Simulation summary

HSEsol run on CaGa2As2 (P63/mmc), substitutional In impurity at the Ga site, 1 of 28 replaced finished: theoretical widest gap near the Fermi level = 0.452 eV, theoretical gap between filled and empty levels = 0.452 eV
optB88-vdW run on stannite Cu2ZnGeS4 (I-42m) finished: theoretical widest gap near the Fermi level = 0.637 eV, theoretical gap between filled and empty levels = 0.637 eV; vs experimental value: band gap 2.25 eV (stannite, 300 K, direct)
HSE06 run on CdHgSTe (I212121), substitutional Bi impurity at the Hg site, 1 of 8 replaced finished: theoretical widest gap near the Fermi level = 0.817 eV, theoretical gap between filled and empty levels = 0.000 eV
PBEsol run on K2ScSbTe4 (P2/m), neutral vacant Sb site, cell size N_atoms = 32 finished: theoretical widest gap near the Fermi level = 1.252 eV, theoretical gap between filled and empty levels = 0.000 eV
HSE06 run on RhGaSe3, neutral vacant Se site (next to 1 Ga and 3 Rh) in a sheet, cell size N_atoms = 20 finished: theoretical widest gap near the Fermi level = 1.197 eV, theoretical gap between filled and empty levels = 1.197 eV
HSE06+D3(BJ) run on BiSb5S2Te7 (P1) finished: theoretical widest gap near the Fermi level = 0.535 eV, theoretical gap between filled and empty levels = 0.535 eV
r2SCAN+rVV10 run on RbSO2H (C2/m), neutral vacant O site (site 2 of 3), cell size N_atoms = 40 finished: theoretical widest gap near the Fermi level = 3.722 eV, theoretical gap between filled and empty levels = 3.722 eV
PBE0 run on zircon-type scandium vanadate (I41/amd), substitutional Sn impurity at the Sc site, 1 of 6 replaced finished: theoretical widest gap near the Fermi level = 3.264 eV, theoretical gap between filled and empty levels = 1.554 eV, net spin moment of the cell = 1 μB, largest spin moment on one atom = 0.186 μB; vs experimental value: undoped ScVO4 (I41/amd): optical gap 3.49 eV (77 K, lowest band of the luminescence excitation spectrum)